With PBEsol, we obtain for forsterite (Mg₂SiO₄) (space group No. 62) (-1.5% uniaxial deformation along [100]) a longest Mg–X distance (X = first-shell neighbor) of 2.204 Å and a mean ε_trans of 0.327 %. Calculations on trigonal AgCuAl (space group No. 156) (external pressure of 9 GPa) with MACE-MPA-0 (machine-learned potential) yield a lowest optical phonon frequency at Γ (imaginary shown as negative) of 89.14 cm^-1. Calculations on coesite (SiO₂) (ε_biax = -4.5% in the (001) plane, all other strains zero) with MACE-MPA-0 (machine-learned potential) yield a ΔE vs. the undeformed cell of 39.43 meV atom⁻¹ and a half-trace of the in-plane stress tensor (compression negative) of -12.91 GPa. Calculations on CrTi2VC4 (space group C2/m) (-0.8% biaxial strain in the (100) plane) with PBEsol yield a calculated E_gap of 0.00 eV. With LDA, we obtain for a two-dimensional structure of TaSnTe₄ a calculated E_gap of 0.00 eV. Calculations on rhombohedral MgSnCSe (space group No. 160) (-2.4% [11-20] uniaxial strain, lateral dimensions fixed) with LDA yield a ΔE vs. the undeformed cell of 3.588 meV atom⁻¹ and a longitudinal stress in uniaxial tension (+) or compression (−) of -2.303 GPa. With HSE06, we obtain for CdZnTe2 (space group P3m1) a calculated E_gap of 1.54 eV. With PBEsol, we obtain for ferroelectric LiTaO₃ (space group No. 161) a bulk modulus B of 132 GPa. Experimentally, it has a bulk modulus of 125.9 GPa (single crystal, 298 K, constant E, Reuss value from measured single-crystal elastic constants). With MACE-MPA-0 (machine-learned potential), we obtain for rhombohedral KBiO₂ (space group No. 166) an elastic stiffness constant C44 of 26.97 GPa, a Poisson's ratio (Voigt–Reuss–Hill average) of 0.281, a polycrystalline longitudinal elastic wave velocity v_l of 4.199 km/s, an aggregate shear-wave velocity V_S of 2.316 km/s and a Debye temperature Θ_D from the average sound velocity of 292.0 K. With non-SCC DFTB (tight binding), we obtain for C (space group Fd-3m) (remark: without LO-TO splitting) a top zone-centre optical mode of 1365 cm^-1. Measurements on it find a highest zone-centre phonon of 1333 cm⁻¹ (diamond, single crystal, confocal micro-Raman). Calculations on CdPbSeTe (space group P3m1) with PET-OMAD-S (machine-learned potential) yield a lowest optical phonon frequency at Γ (imaginary shown as negative) of 18.42 cm^-1. With LDA, we obtain for orthorhombic Si₃GeSn₂ (space group No. 44) a bulk modulus B of 71 GPa. With SevenNet-0 (machine-learned potential), we obtain for hexagonal Sc₄CdPb (space group No. 187) a lowest optical phonon frequency at Γ (imaginary shown as negative) of 26.41 cm^-1. Calculations on tetragonal Pb₂ZrSnO₆ (space group No. 107) ((001) biaxial strain, ε = +1%) with HSE03 yield a calculated E_gap of 3.43 eV. With PBE, we obtain for MgFe3C2 (space group P6/mmm) a total magnetic moment per atom of 0.01 μB/atom. With PBEsol, we obtain for tetragonal Zr₂N₂O (space group No. 139) an E_form of -2.23 eV atom⁻¹. With PET-OMat-S (machine-learned potential), we obtain for tetragonal La₃TiAl₂O₉ (space group No. 123) (-1% uniaxial deformation along [110]) a volume of 11.5 Å3/atom. With PBE, we obtain for La2RuAlO6 (space group P4/mmm) (at 4.5 GPa) an electronic DOS in a window of about ±0.2 eV centered on the Fermi energy of 0.299 states/eV per atom, a spin polarization around the Fermi energy of -19.30 % and a largest atomic spin magnetic moment of 0.447 μB. With PBE, we obtain for PtPdSi (space group F-43m) (-1.5% biaxial strain in the (001) plane) (remark: doubtful) a ΔE vs. the undeformed cell of 0.143 meV atom⁻¹. With CHGNet 0.3.0 (machine-learned potential), we obtain for cubic MnZn (space group No. 221) (remark: without LO-TO splitting) a top zone-centre optical mode of 188 cm^-1. With PBE, we obtain for Ta2CN (space group P4/nmm) (+3% biaxial strain in the (100) plane, other dimensions held) an electronic DOS in a window of about ±0.2 eV centered on the Fermi energy of 0.403 states/eV per atom, a ΔE vs. the undeformed cell of 40.54 meV atom⁻¹ and a half-trace of the in-plane stress tensor (compression negative) of 18.36 GPa. Calculations on orthorhombic In₃PAs₂ (space group No. 20) with PBEsol yield a volume of 27.1 Å3/atom. Calculations on trigonal ordered ReS₁.₅Se₀.₅ (space group No. 156) with PBE+D3(BJ) yield an E_form of -0.31 eV atom⁻¹. With r2SCAN, we obtain for α-Li₃N a volume of 11.1 Å3/atom. In the lab, it shows a volume of 11.36 Å³/atom (diffraction).